Computed values

crystal & space group & case & method & remark & result & observed \\
\hline
TlGaTe$_{2}$ (thallium gallium telluride) & No. 140 & -4.5% strain along the [001] axis, no transverse cell relaxation & PBEsol & - & mean distance to the nearest neighbour 2.786 Å; shortest distance from Te to its first shell of neighbours 2.637 Å; longest distance from Te to its first shell of neighbours 2.637 Å & - \\
Pb2FeTaO6 & P4/mmm & - & PET-OMat-S (machine-learned potential) & not the ground state & elastic constant C44 64.25 GPa & - \\
Li$_{4}$MnTeO$_{6}$ & No. 5 & - & PBE+U & - & lattice constant a 5.343 Å; lattice constant b 9.227 Å; lattice constant c 5.230 Å; β of the conventional cell 110.4 ° & - \\
HfGeSi$_{2}$O$_{8}$ & No. 44 & - & PBEsol & - & hole mass (harmonic mean over directions) 1.554 m_e & - \\
Bi2Te3 & R-3m & - & PBE+D3(BJ) & - & bulk modulus 38 GPa & bulk modulus = 37.4 GPa (at room temperature) \\
ordered TiS$_{0.5}$Se$_{1.5}$ & No. 156 & with the lattice vectors of Mo$_{2}$SSe$_{3}$ & PBE+D3(BJ) & - & density of states within about 0.2 eV of the Fermi level 0.371 states/eV per atom & - \\
SrHfO$_{3}$ (strontium hafnate) & No. 160 & at 5 GPa & PBEsol & without LO-TO splitting & top optical phonon 637 cm-1 & - \\
InGa$_{2}$SbN$_{4}$ & No. 111 & - & SevenNet-l3i5 (machine-learned potential) & - & volume 14.2 Å³/atom & - \\
Ti$_{2}$Ta$_{3}$Nb$_{3}$C$_{4}$ & No. 156 & - & LDA & doubtful & density of states within about 0.4 eV of the Fermi level 0.591 states/eV per atom & - \\
Sc2ZnSiO6 & P-6m2 & - & PBEsol & - & energy of formation -2.73 eV/atom & - \\
Ge$_{4}$C & No. 74 & - & r²SCAN & - & density of states within about 0.2 eV of the Fermi level 0.162 states/eV per atom & - \\
K$_{5}$AuCS & No. 160 & - & SevenNet-0 (machine-learned potential) & without LO-TO splitting & top optical phonon 471 cm-1 & - \\
MgFe$_{2}$O$_{4}$ (magnesium ferrite) & No. 227 & - & PBE & not the ground state & density of states within about 0.4 eV of the Fermi level 0.575 states/eV per atom; spin polarisation near the Fermi level 2.16 %; largest spin moment on one atom 3.906 μB & ordered moment = 2.48 μB (spinel, for Fe, Fe3+ on octahedral B site, 14 mol% Mg on A sites, neutron diffraction) \\
GeSb$_{2}$SeTe$_{3}$ & - & 2D form, under an in-plane biaxial strain of +1% & PBE+D2 & doubtful & electron affinity 3.98 eV & - \\
RbLiCu$_{2}$Te$_{2}$ & No. 164 & - & LDA & - & mean electron mass 0.10 m_e & - \\
MgZnHf$_{2}$O$_{6}$ & No. 146 & under biaxial strain of +1% in the (11$\bar{2}$0) plane & PBEsol & - & volume 11.5 Å³/atom & - \\
AgCuIn$_{2}$S$_{4}$ & No. 82 & - & HSE03 & - & theoretical band gap 1.05 eV & - \\
GaSc3AlN5 & Cm & - & r²SCAN & - & mean electron mass 0.41 m_e & - \\
Fe3SSe2 & P3m1 & - & PBE & - & energy of formation -0.09 eV/atom & - \\
Ni$_{2}$GeO$_{4}$ (nickel germanate) & No. 227 & - & LDA & - & largest spin moment on one atom 1.527 μB & ordered moment = 2.2 μB (cubic, for Ni, 4.2 K) \\
KMgBO$_{3}$ & No. 194 & - & MACE-MPA-0 (machine-learned potential) & - & lowest optical phonon at the zone centre (negative if imaginary) 113.9 cm⁻¹ & - \\
Li2SrSnS4 & I-42m & +1.2% uniaxial strain along [100] & PBE+D3(BJ) & - & volume 22.0 Å³/atom & unstrained Li2SrSnS4 (I-42m): volume = 21.94 Å³/atom (296 K, diffraction) \\
HgZnSSe & No. 156 & - & LDA & - & lowest optical phonon at the zone centre (negative if imaginary) 18.37 cm⁻¹ & - \\
KSc$_{2}$AgSe$_{4}$ & No. 10 & - & PBEsol & - & hole mass (harmonic mean over directions) 0.339 m_e & - \\
FeCr$_{2}$O$_{4}$ (iron chromite) & No. 227 & under biaxial strain of -2% in the (001) plane & PBEsol & - & volume 9.9 Å³/atom & unstrained FeCr2O4 (Fd-3m): volume = 10.50 Å³/atom (diffraction) \\
ordered MoSe$_{1.25}$Te$_{0.75}$ & No. 156 & - & PET-MAD-S 1.6+D3(BJ) (machine-learned potential) & - & energy of formation -0.56 eV/atom & - \\
ordered Cd$_{0.25}$Zn$_{0.75}$S & No. 38 & - & PBE & - & density 4.208 g/cm³; mean distance to the nearest neighbour 2.381 Å; lattice constant a 3.924 Å; lattice constant b 7.874 Å; lattice constant c 11.16 Å; mean distance from the S site to its 4 nearest neighbours 2.412 Å & - \\
ZrHfN2 & P4/mmm & - & PET-OMat-S (machine-learned potential) & - & volume 11.9 Å³/atom & - \\
LiSbS$_{2}$ & No. 166 & - & PET-OMAD-S (machine-learned potential) & - & bulk modulus 43 GPa & - \\
Sr$_{2}$ZrFeO$_{6}$ & No. 225 & - & PBE & doubtful & density of states within about 0.2 eV of the Fermi level 0.363 states/eV per atom; spin polarisation near the Fermi level -99.98 %; largest spin moment on one atom 1.605 μB & - \\
Sb2S3 & C2/m & - & PBE+D3(BJ) & - & volume 23.8 Å³/atom & Sb2S3 (Pnma): volume = 24.25 Å³/atom (173 K, diffraction) \\
Ni$_{2}$GaSb & No. 31 & +2.4% [001] uniaxial strain & MACE-MPA-0 (machine-learned potential) & - & energy relative to the unstrained cell 0.803 meV/atom; uniaxial stress, positive in tension 0.670 GPa & - \\